## Ba2HfO4 (I4/mmm, no. 139)
DFT-PBEsol results
shear modulus (Hill average): 61.61 GPa
Young's modulus (Hill average): 158.1 GPa
elastic constant C11: 245.6 GPa
elastic constant C12: 57.72 GPa
elastic constant C13: 70.05 GPa

## ordered InP0.2As0.8 (Imm2, no. 44), (100) in-plane biaxial strain of +1.5%
DFT-PBEsol results
volume: 28 Å³ per atom

## Zn3N2 (Fmmm)
DFT-PBEsol results
remark: doubtful: it relaxed to a cell whose proportions differ from the given one's by over 8%
lowest optical phonon at the zone centre (negative if imaginary): 97.23 cm⁻¹

## epsilon-Fe3Ge, (0001) in-plane biaxial strain of -3.6%
DFT (LDA) results
volume: 10 Å³ per atom
observed: unstrained Fe3Ge (P63/mmc): volume 12.21 Å³/atom (diffraction)